First-principles data

InPS₂Se₂ [C2, no. 5] / GGA-PBEsol / volume 25.6 Å³/atom
Pd6Cu6In2Sn [C2/m] / GGA-PBEsol / formation energy -0.26 eV/atom
RbZn₂BO₃Br₂ [R32, no. 155] / HSE / lattice constant a 4.994 Å / lattice constant c 29.81 Å; vs expt.: a = 4.982, c = 29.2 Å (single crystal, 293 K, single-crystal X-ray diffraction)
La₄Zn₃Ga (112̄0) [R3̄m, no. 166], 7.8 Å film / r²SCAN (remark: doubtful: the cell's symmetry or starting geometry may have kept it from a lower structure) / surface energy 0.83 J/m2
AgAl [C2/m], (100) surface, 4.1 Å film / HSEsol / work function 4.33 eV
NiSnSb (0001) [R3̄m, no. 166], 14.1 Å film / rMS-RPBEl / surface energy 0.41 J/m2
ScNbCo₄ [F4̄3m, no. 216], substitutional platinum on the cobalt site (Pt_Co), 1 in 16 / HSE / substitution energy -1.70 eV
Ru₃RhAl₄ (110) [P4/mmm, no. 123], 4.2 Å film / r²SCAN+SOC (remark: doubtful: it includes the strain energy of another functional's geometry) / surface energy 2.53 J/m2